Calculations on monoclinic InZnCuSe$_3$ [Cm] with PBEsol yield a shear modulus (VRH average) of 24.31 GPa, a VRH-averaged elastic modulus E of 64.64 GPa, a ν$_H$ of 0.329, a longitudinal acoustic velocity (polycrystalline average) of 4.114 km s⁻¹, a shear sound speed (polycrystalline) of 2.075 km s⁻¹ and a Debye temperature from elastic wave velocities of 241.6 K. In the lab, InZnCuSe3 (alloy, F-43m) shows a Debye temperature of 223 K (calorimetric, fit of Cp/T against T² below 6 K).
With MS1, we obtain for trigonal In$_2$Hg$_2$MgSr [P-3m1] an average volume per atom of 26.1 Å^3/atom.
Calculations on Li7Nb12O24 [P-1] with PBEsol yield a heat of formation of -2.49 eV atom⁻¹.
Calculations on trigonal AgScSe$_2$ [P-3m1] ((10-10)-plane biaxial strain: +1.5%) with HSE06 yield a calculated lowest direct bandgap of 2.300 eV, a directionally averaged hole effective mass (harmonic mean) of 0.295 m₀, a strain energy of 2.935 meV atom⁻¹ and a direction-averaged in-plane stress σ$_{ip}$ (positive for tension) of 1.397 GPa.
With LDA, we obtain for rhombohedral RbCsBr$_2$F$_4$ [R-3m] (remark: doubtful: it relaxed to a cell whose proportions differ from the given one's by over 8%) an average electron effective mass of 1.36 m₀.
Calculations on trigonal PtVS$_4$ [P-3m1] with r2SCAN+rVV10 yield a heat of formation of -0.77 eV atom⁻¹.
With PET-MAD-S 1.6 (machine-learned potential), we obtain for Hg3Be5S7Se [P3m1] a heat of formation of -0.70 eV atom⁻¹.
Calculations on monoclinic SnHfGe$_2$O$_8$ [C2/m] with revTPSS (remark: doubtful: it includes the strain energy of another functional's geometry) yield a heat of formation of -2.10 eV atom⁻¹.
Calculations on Y3TaO7 [Cmcm] (-3% biaxial strain in the (010) plane) with PET-OMat-S (machine-learned potential) yield a strain energy of 24.65 meV atom⁻¹ and a direction-averaged in-plane stress σ$_{ip}$ (positive for tension) of -10.18 GPa.
With PET-OMAD-S (machine-learned potential), we obtain for tetragonal InAlAg$_6$Mg$_8$ [I4/mmm] a heat of formation of -0.19 eV atom⁻¹.
With rev-vdW-DF2, we obtain for trigonal Ga$_3$B$_3$N$_4$P$_2$ [P3m1] an average volume per atom of 11.2 Å^3/atom.
With rev-vdW-DF2, we obtain for Te2Se [R3m] (+2.4% biaxial strain in the (0001) plane) a strain energy of 6.927 meV atom⁻¹ and a direction-averaged in-plane stress σ$_{ip}$ (positive for tension) of 1.484 GPa.
Calculations on monoclinic Sc$_4$AsS$_4$ [C2/m] (uniaxial [100] strain of +4.5%) with r2SCAN+D3(BJ)-ATM yield an average volume per atom of 20.6 Å^3/atom.
With r2SCAN, we obtain for hexagonal Co$_3$Ru [P-6m2] (remark: doubtful) a μ$_{orb}$ of the most magnetic element of 0.098 μ_B.
Calculations on trigonal ZrNb$_2$SeTe$_5$ [P3m1] ((0001)-plane biaxial strain: +2.4%) with vdW-DF-cx yield a near-Fermi-level density of states (DOS, window half-width ≈ 0.2 eV) of 0.711 states/eV per atom.
With HSE06, we obtain for monoclinic CuNCO [Cm] a calculated band gap of 4.01 eV.
With HSE06, we obtain for tetragonal CdRh$_6$Ir [P4/mmm] a minimum optical phonon frequency ω$_{min}$ at the Γ point (imaginary modes negative) of 111.2 cm^-1.
With PBEsol, we obtain for rhombohedral Ga$_7$N$_2$P$_2$Sb$_3$ [R3m] (at the lattice parameters of In$_7$N$_2$P$_2$Sb$_3$) a near-Fermi-level density of states (DOS, window half-width ≈ 0.4 eV) of 0.289 states/eV per atom.
Calculations on monoclinic CuIrWTi [Pm] with r2SCAN yield an average volume per atom of 14.5 Å^3/atom.
With r2SCAN, we obtain for tetragonal Al$_4$Ni$_3$Ru$_2$Nb [P4mm] an average volume per atom of 13.0 Å^3/atom.
With AM05, we obtain for monoclinic HgCd$_4$O$_5$ [C2/m] (remark: doubtful: the average over energy may be far from the value at the Fermi level itself, and can even change the other way) a near-Fermi-level density of states (DOS, window half-width ≈ 0.2 eV) of 0.290 states/eV per atom.
Calculations on rhombohedral CsHoSe$_2$ [R-3m] with PBEsol yield an average volume per atom of 31.2 Å^3/atom.
With HSE06, we obtain for Pd5Ag2Te [I4mm] (+1.2% uniaxial strain along [001]) an average volume per atom of 16.6 Å^3/atom.
Calculations on rhombohedral GaPt [R-3m] with HSE06 yield a calculated band gap of 0.00 eV. In experiments on GaPt (B20, P213), the band gap is 0 eV (a metal, no gap).
With r2SCAN+D3(BJ), we obtain for monoclinic C$_7$H$_6$P$_2$ [P2$_1$] (remark: doubtful) a directionally averaged hole effective mass (harmonic mean) of 2.982 m₀.
Calculations on rhombohedral Cd$_3$HgSTe$_3$ [R3m] with HSE06 yield a heat of formation of -0.51 eV atom⁻¹.
With HSE06, we obtain for monoclinic SnCu$_4$Pt$_3$ [C2/m] (at the lattice parameters of Pt$_3$Pd$_4$Sn) a calculated band gap of 0.00 eV.
Calculations on orthorhombic Ti$_2$SiGeO$_8$ [Pmma] (at the lattice parameters of Sn$_2$SiGeO$_8$) with N12 yield a directionally averaged hole effective mass (harmonic mean) of 1.898 m₀.
Calculations on rhombohedral Cd$_4$STe$_3$ [R3m] (at the lattice parameters of Hg$_4$STe$_3$) with PBEsol yield a calculated lowest direct bandgap of 0.183 eV.
With mBEEF, we obtain for FeAsO4 [C2] a largest local magnetic moment (spin contribution) of 4.069 μ_B. When FeAsO4 (P21/c) is measured, the ordered moment is 4.01 μB (for Fe, 4.2 K, time-of-flight neutron powder diffraction).
Calculations on monoclinic W$_2$Nb$_2$CN$_2$ [C2] (C2 ordering) with LDA (remark: doubtful: it includes the strain energy of another functional's geometry) yield an energy per atom referenced to the Imm2 atomic arrangement of -11.87 meV atom⁻¹.
With HSE06, we obtain for Cr2PdTe6 [P-31m] (+1% uniaxial strain along [11-20], other dimensions held) a magnetization M of 0.57 Bohr magnetons per atom.